Calculated properties

Li2ClI [R-3m] / DFT-PBE / calculated smallest direct gap: 3.388 eV
KCaCO3F, (11-20) film, about 8 Å thick / DFT-PBE / calculated smallest direct gap: 3.846 eV
GaTe [R3m], sheet, 2 layers / HSE06@PBE / calculated smallest direct gap: 1.819 eV; vs observed: GaTe (P63/mmc): smallest direct gap = 1.45 eV (film, optical transmission)
Sr2ZrTiO6 [I4/m] / B3LYP / calculated smallest direct gap: 4.552 eV
Rh2O3 [R-3c], (0001) surface, 18.7 Å film / r2SCAN+D3(BJ) / calculated smallest direct gap: 0.727 eV; vs observed: bulk Rh2O3 (III, Pbca): band gap = 1.2 eV
ilmenite NaBiO3 / DFT-PBEsol / calculated smallest direct gap: 1.405 eV
(11-20) LiAlS2 surface [R3m], film thickness 5.7 Å / PBE+D3(BJ) / calculated smallest direct gap: 2.002 eV
(010) ordered In0.5Sc0.5N surface [Cm], film thickness 8.9 Å / r2SCAN+D3(BJ)-ATM / calculated smallest direct gap: 1.589 eV